Computed values

Task: estimate the BEEF-vdW result for AlTa4C3 MAX phase.
Answer: atomic volume 13 Å³/atom
In experiments on AlTa4C3 (P63/mmc), the volume is 12.64 Å³/atom (293 K, diffraction).

Q: What does HSEsol give for InI (Cmcm, no. 63)?
A: The formation enthalpy is -0.5 eV per atom.
Experimentally, it has a formation enthalpy of -27.8 kcal/mol (298 K).

Q: What does PBE+D3 give for chalcopyrite GaCuS2 (I-42d, no. 122)?
A: The calculated energy gap is 0.8 eV.
As measured, it has a band gap of 2.43 eV (chalcopyrite).

Task: estimate the revPBE result for In4Te3 (Pnnm, no. 58).
Answer: calculated lowest direct bandgap 0.15 eV
Measurements on it find a band gap of 0.46 eV.